pyrite-type GeN2 ((001) in-plane biaxial strain of +0.5%) was studied in RS-DDH, where its calculated minimum vertical band gap equals 4.213 eV.
ordered W0.25Mo0.75S0.25Se1.75 in P3m1, trigonal was studied in HSE06+D3(BJ), where its calculated minimum vertical band gap equals 1.310 eV.
Cs2Sr2PBi in P4mm, tetragonal ((100) in-plane biaxial strain of +3%) was studied in HSE12, where its calculated minimum vertical band gap equals 1.471 eV.
Within HSE06, ordered MgS0.6Se0.2Te0.2 in R3m, rhombohedral is found to have a calculated minimum vertical band gap of 2.170 eV and a harmonic mean of the directional hole effective masses of 0.462 m₀.
NaSrAlF6 in P312, trigonal was studied in HSE06 (remark: doubtful: two programs disagree under PBEsol), where its calculated minimum vertical band gap equals 9.197 eV.
Measurements on unstrained SnS (orthorhombic layered, Pnma) find a smallest direct gap of 1.33 eV (single crystal, 300 K, spectroscopic ellipsometry). Within optB86b-vdW, α-SnS (+2% uniaxial deformation along [001]) is found to have a calculated minimum vertical band gap of 1.276 eV.
Measurements on GaAl2N3 (alloy, P63mc) find a band gap of 4.87 eV (film, optical transmittance and reflectance). GaAl2N3 in I-4m2 (-4.5% uniaxial strain along [001], other dimensions held) was studied in PBE0, where its calculated minimum vertical band gap equals 5.668 eV.
AgInCl4 in I-4 (at 3 GPa) was studied in HISS+SOC, where its calculated minimum vertical band gap equals 4.535 eV.